First-principles data

According to GGA-PBE, ordered Sc₀.₆In₀.₂Al₀.₂N in Imm2, #44 (-1.5% biaxial strain in the (001) plane) has an energy difference ΔE with respect to the unstrained lattice of 7.351 meV per atom and a mean in-plane stress σ∥ (positive = tensile) of -6.883 GPa.
According to MACE-MPA-0 (machine-learned potential), titanium monosilicide (TiSi) in Cmmm, #65 (+0.5% biaxial strain in the (010) plane) has a minimum optical phonon frequency ω_min at the Γ point (imaginary modes negative) of 153.4 1/cm.
According to r²SCAN, a 2D sheet of ordered GeS₁.₅Se₀.₅ (remark: doubtful) has a CBM effective mass of 0.28 m₀.
Experiment gives NbN (Fm-3m) a Debye temperature of 363 K (calorimetric, heat capacity). Experiment gives NbN (hexagonal epsilon-NbN, P63/mmc) a longitudinal speed of sound of 8.77 km/s (ceramic, 300 K, ultrasonic interferometry) and a transverse speed of sound of 4.91 km/s (ceramic, 300 K, ultrasonic interferometry). According to r²SCAN, NbN in Fm-3m has a longitudinal wave speed cL in a polycrystal of 7.819 km s⁻¹, a polycrystalline shear wave velocity of 4.044 km s⁻¹ and a Debye temperature from elastic wave velocities of 611.2 K.
At the PBE+D3(BJ) level, Bi3SbTe6 in Pm (-1.5% biaxial strain in the (001) plane) shows a distance from bismuth to the furthest atom in its first coordination sphere of 3.238 angstrom and a lattice strain Δd/d0 of the (001) planes of 1.648 %.
At the rSCAN level, PbSiCSn in Pmm2, #25 (remark: doubtful: it includes the strain energy of another functional's geometry) shows a formation energy per atom of 0.4 eV per atom.
According to GGA-PBE, ordered MgSn₀.₅Si₀.₅O₃ in R3, #146 (+0.75% biaxial strain in the (10-10) plane) has an energy difference ΔE with respect to the unstrained lattice of 1.005 meV per atom and a mean in-plane stress σ∥ (positive = tensile) of 2.188 GPa.
According to PBE+D3(BJ), zirconium(IV) selenide (ZrSe₂) in P-3m1, #164 has a mean atomic volume of 24 Å³ per atom.
According to GGA-PBE, K₂AuTlI₆ in P4/mmm, #123 has a mean atomic volume of 44 Å³ per atom.
As measured, NaVS2 (R3m) has a volume of 16.98 Å³/atom (diffraction). According to GGA-PBE, NaVS₂ in R3m, #160 has a mean atomic volume of 18 Å³ per atom.
At the GGA-PBE level, ilmenite CdSnO3 in R-3 shows a mean atomic volume of 14 Å³ per atom.
At the GGA-PBEsol level, MnCoSb₄ in P2/m, #10 (+2% uniaxial strain along [100]) shows a net magnetic moment μ of 0.3 μB/atom.
At the rev-vdW-DF2 level, Sn₂TiS₅Se in P3m1, #156 (remark: doubtful: the gap is so narrow that the bands may be crossed or inverted) shows a calculated E_gap of 0.1 eV.
According to GGA-PBEsol, ordered In₀.₆Al₀.₄P₀.₆As₀.₄ in Imm2, #44 has a calculated E_gap of 0.9 eV.
According to BLYP, tungsten monophosphide (WP) in P-6m2, #187 has an average DOS within approximately ±0.2 eV of the Fermi level of 0.442 states/eV per atom and an average Fermi velocity of 6.004 10⁵ m/s.
When MgZn2O3 (alloy, P63mc) is measured, the band gap is 3.99 eV (film, optical transmission). According to GGA-PBEsol, MgZn₂O₃ in P3m1, #156 has a calculated E_gap of 1.2 eV.